| Crystal | Space group | System | experiment | Theory | Remark | Calculated energy gap [eV] |
|---|---|---|---|---|---|---|
| In₅N₄P | R3m, no. 160 | under uniaxial strain of -2.25% in the [0001] direction, other dimensions fixed | - | r2SCAN+D4 | - | 0.00 |
| Hg3NBr3 | Pm | on the lattice of Hg3NI3 | - | hybrid DFT (HSE06) | - | 1.34 |
| AlB₂As₃ | Cm, no. 8 | - | - | HISS | - | 1.19 |
| Sn₂ReMoS₈ (tin rhenium molybdenum sulfide) | P3m1, no. 156 | - | - | PBEsol+DMFT | - | 0.00 |
| Au₂Ag₈InSb (gold silver indium antimonide) | C2/m, no. 12 | at 10 GPa | - | HSE12 | - | 0.00 |
| zinc carbodiimide | R3̄m, no. 166 | - | ZnCN2 (I-42d): band gap = 4.32 eV (indirect gap) | HSE12 | - | 3.78 |
| PbK₂SeTe | P2₁/m, no. 11 | - | - | DSH+SOC | - | 1.88 |
| PbCrF₆ (lead chromium fluoride) | R3̄, no. 148 | at the lattice parameters of CaCrF₆ | - | DFT (r2SCAN) | doubtful: the cell isn't fully relaxed | 0.45 |
| Ni-Au-Bi compound NiAuBi₂ | P3̄m1, no. 164 | - | - | r2SCAN+rVV10 | - | 0.00 |
| Zn₃BeSe₃Te | R3m, no. 160 | - | - | evGW0@r2SCAN | - | 2.23 |
| gallium orthovanadate | I4̄, no. 82 | - | - | RS-DDH | - | 6.96 |
| Mo-Ru-Al compound MoRu₂Al | P4/mmm, no. 123 | - | - | hybrid DFT (HSE06) | - | 0.00 |
| CrNi5 | P-62m | - | - | PBEsol+SOC | - | 0.00 |
| TaRu5 | P-62m | - | - | hybrid DFT (HSE06) | - | 0.00 |
| Cs2NaTaTe3Se | Cm | - | - | hybrid DFT (HSE06) | - | 2.14 |
| Be2HgZnSe4 | Cm | - | - | DFT (r2SCAN) | - | 1.55 |
| Hg₂Cd₄STe₅ | P3m1, no. 156 | +1% isotropic strain within the (0001) plane | - | r2SCAN+SOC | - | 0.00 |
| MgZn₂O₃ (magnesium zinc oxide) | P3̄m1, no. 164 | - | MgZn2O3 (alloy, P63mc): band gap = 3.99 eV (film, optical transmission) | r2SCAN+D3(BJ) | - | 2.59 |
| cubic perovskite NbSrO₃ | - | - | - | DFT (r2SCAN) | - | 0.00 |
| MgCdZnO₃ (magnesium cadmium zinc oxide) | P3m1, no. 156 | under uniaxial strain of +1.5% in the [11̄00] direction, other dimensions fixed | - | r2SCAN-L | - | 0.72 |
| Ba3SnS4 | Pmm2 | at 2 GPa | - | HSE12s+SOC | - | 1.09 |
| TiSi2O6 | P-31m | - | - | vdW-DF2 | - | 1.91 |
| AgScS₂ (silver scandium sulfide) | P4̄m2, no. 115 | - | - | DFT (PBEsol) | - | 1.63 |
| NaLi₂MoF₆ (sodium lithium molybdenum fluoride) | R3̄, no. 148 | uniaxial [0001] strain of +3% | - | DFT (PBEsol) | - | 1.91 |
| MgTaRu2 | Fm-3m | - | - | hybrid DFT (HSE06) | - | 0.00 |
| Tl₄CdP₄S | R3m, no. 160 | at the lattice parameters of CdIn₄P₄S | - | WC | - | 0.00 |
| Sn₂Ge₃Se₆ | C2, no. 5 | - | - | AM05 | - | 0.00 |
| MgPb2SSe2 | P-3m1 | - | - | HSE12s | - | 0.93 |
| W₂Se₃Te | P3m1, no. 156 | (0001) biaxial strain, ε∥ = +3%, ε⊥ = 0 | - | hybrid DFT (HSE06) | - | 0.80 |
| half-Heusler RuNbSb | - | - | - | DFT-LDA | - | 0.29 |
| Fr₂PBr₅ | I4mm, no. 107 | - | - | PBE0 | - | 4.04 |
| bismuth selenide bromide | P6₃mc, no. 186 | (0001) biaxial strain, ε∥ = +2.25%, ε⊥ = 0 | unstrained BiSeBr (Pnma): optical gap = 1.54 eV (light polarised E perpendicular to c) | RS-DDH+SOC | - | 1.25 |